With r²SCAN, we obtain for CaFe₈As₂₄ (Pm-3, no. 200) (remark: the magnetic order is undecided) a largest atomic magnetic moment of 1.12 μ_B, a net magnetization of 0.00 T, a magnitude of the spin polarisation of the Fermi-level density of states of 0.00 % and an energy of the lowest non-ferromagnetic order relative to the ferromagnetic state of -4 meV per magnetic atom.

With r²SCAN, we obtain for YFe2GaC (Cmcm) a largest atomic magnetic moment of 2.09 μ_B, a net magnetization of 0.00 T, a magnitude of the spin polarisation of the Fermi-level density of states of 0.00 % and an energy of the lowest non-ferromagnetic order relative to the ferromagnetic state of -157 meV per magnetic atom.

Calculations on MgCr(CO₃)₂ (P-1, no. 2) with HSE06+D3 yield a largest atomic magnetic moment of 3.21 μ_B, a net magnetization of 0.00 T and an energy of the lowest non-ferromagnetic order relative to the ferromagnetic state of -2 meV per magnetic atom.

With HSE06, we obtain for CuCrO2 (R-3m) a largest atomic magnetic moment of 2.46 μ_B, a net magnetization of 0.00 T and an energy of the lowest non-ferromagnetic order relative to the ferromagnetic state of -9 meV per magnetic atom. As measured, it has an ordered moment of 2.8 μB (for Cr, give or take 0.2, the largest moment of an elliptical helix, at 5 K, by neutron diffraction, on a single crystal).

With r2SCAN+rVV10, we obtain for CrTi₃Se₆S₂ (P-3m1, no. 164) (remark: the magnetic order is undecided) a largest atomic magnetic moment of 2.61 μ_B, a net magnetization of 0.10 T, a magnitude of the spin polarisation of the Fermi-level density of states of 42 % and an energy of the lowest non-ferromagnetic order relative to the ferromagnetic state of 0.0 meV per magnetic atom.

With r2SCAN+U, we obtain for MnTiIrO₆ (Cmm2, no. 35) (remark: the magnetic order is undecided) a largest atomic magnetic moment of 2.84 μ_B, a net magnetization of 0.20 T, a magnitude of the spin polarisation of the Fermi-level density of states of 8 % and an energy of the lowest non-ferromagnetic order relative to the ferromagnetic state of -3 meV per magnetic atom.

Calculations on CuTiS₂ (Pmn2₁, no. 31) with r2SCAN+rVV10 (remark: the magnetic order is undecided) yield a largest atomic magnetic moment of 0.24 μ_B, a net magnetization of 0.00 T, a magnitude of the spin polarisation of the Fermi-level density of states of 0.00 % and an energy of the lowest non-ferromagnetic order relative to the ferromagnetic state of -2 meV per magnetic atom.

With r2SCAN+U, we obtain for MnZrO₃ (P6₃cm, no. 185) (remark: the magnetic order is undecided) a largest atomic magnetic moment of 4.08 μ_B, a net magnetization of 0.32 T and an energy of the lowest non-ferromagnetic order relative to the ferromagnetic state of -63 meV per magnetic atom.

With r2SCAN+U, we obtain for NiV₂O₆ (P4₂/mnm, no. 136) a largest atomic magnetic moment of 1.64 μ_B, a net magnetization of 0.00 T and an energy of the lowest non-ferromagnetic order relative to the ferromagnetic state of -3.2 meV per magnetic atom.

Calculations on Li₂NiFe₂O₅ (C2/m, no. 12) with r2SCAN+U yield a largest atomic magnetic moment of 3.85 μ_B, a net magnetization of 0.12 T, a magnitude of the spin polarisation of the Fermi-level density of states of 72 % and an energy of the lowest non-ferromagnetic order relative to the ferromagnetic state of -66 meV per magnetic atom.

Calculations on Ag₅TiS₄ (P-1, no. 2) with r2SCAN+rVV10 (remark: the magnetic order is undecided) yield a largest atomic magnetic moment of 0.48 μ_B, a net magnetization of 0.04 T, a magnitude of the spin polarisation of the Fermi-level density of states of 57 % and an energy of the lowest non-ferromagnetic order relative to the ferromagnetic state of 2 meV per magnetic atom.

Calculations on Co₂Be (I4/mmm, no. 139) with r²SCAN yield a largest atomic magnetic moment of 1.54 μ_B, a net magnetization of 1.14 T, a magnitude of the spin polarisation of the Fermi-level density of states of 35 % and an energy of the lowest non-ferromagnetic order relative to the ferromagnetic state of 27 meV per magnetic atom.

With r2SCAN+U+rVV10, we obtain for InCrBr₇ (P-1, no. 2) (remark: the magnetic order is undecided) a largest atomic magnetic moment of 2.95 μ_B, a net magnetization of 0.13 T and an energy of the lowest non-ferromagnetic order relative to the ferromagnetic state of 0.0 meV per magnetic atom.

Calculations on Sr₃MgIrO₆ (R-3c, no. 167) with r²SCAN (remark: the magnetic order is undecided) yield a largest atomic magnetic moment of 0.47 μ_B, a net magnetization of 0.08 T and an energy of the lowest non-ferromagnetic order relative to the ferromagnetic state of 1.5 meV per magnetic atom.

With r2SCAN+U, we obtain for Zn₂FeScO₅ (P2/m, no. 10) a largest atomic magnetic moment of 3.80 μ_B, a net magnetization of 0.00 T and an energy of the lowest non-ferromagnetic order relative to the ferromagnetic state of -135 meV per magnetic atom.

Calculations on MnAl4N5 (I-4) with r²SCAN (remark: the magnetic order is undecided) yield a largest atomic magnetic moment of 3.19 μ_B, a net magnetization of 0.44 T and an energy of the lowest non-ferromagnetic order relative to the ferromagnetic state of 4 meV per magnetic atom.

With r²SCAN, we obtain for Sc₅MgSi (P2₁/m, no. 11) (remark: the magnetic order is undecided) a largest atomic magnetic moment of 0.45 μ_B, a net magnetization of 0.07 T and a magnitude of the spin polarisation of the Fermi-level density of states of 1 %.

With r2SCAN+U, we obtain for Li₃FeO₄ (Pmn2₁, no. 31) a largest atomic magnetic moment of 2.37 μ_B, a net magnetization of 0.00 T and an energy of the lowest non-ferromagnetic order relative to the ferromagnetic state of -2 meV per magnetic atom.

Calculations on FeCoPd2As2 (P-4m2) with r²SCAN (remark: the magnetic order is undecided) yield a largest atomic magnetic moment of 2.22 μ_B, a net magnetization of 0.00 T and a magnitude of the spin polarisation of the Fermi-level density of states of 0.00 %.

With r2SCAN+U, we obtain for Li₃NiMnGaMo₂O₈ (C222, no. 21) (remark: the magnetic order is undecided) a largest atomic magnetic moment of 4.15 μ_B, a net magnetization of 0.00 T and an energy of the lowest non-ferromagnetic order relative to the ferromagnetic state of -120 meV per magnetic atom.

Calculations on LaNbV2Se5 (P1) with r2SCAN+rVV10 yield a largest atomic magnetic moment of 2.25 μ_B, a net magnetization of 0.04 T and a magnitude of the spin polarisation of the Fermi-level density of states of 66 %.

Calculations on LaV₂Cu₂ (Pmmm, no. 47) with r²SCAN yield a largest atomic magnetic moment of 1.72 μ_B, a net magnetization of 0.00 T and a magnitude of the spin polarisation of the Fermi-level density of states of 0.00 %.

Calculations on Co₃TiS₅ (C2/m, no. 12) with r2SCAN+rVV10 (remark: the magnetic order is undecided) yield a largest atomic magnetic moment of 2.04 μ_B, a net magnetization of 0.05 T, a magnitude of the spin polarisation of the Fermi-level density of states of 22 % and an energy of the lowest non-ferromagnetic order relative to the ferromagnetic state of -51 meV per magnetic atom.

With r2SCAN+U, we obtain for Mn(SO₄)F (C2/c, no. 15) a largest atomic magnetic moment of 3.36 μ_B, a net magnetization of 0.00 T and an energy of the lowest non-ferromagnetic order relative to the ferromagnetic state of -6 meV per magnetic atom.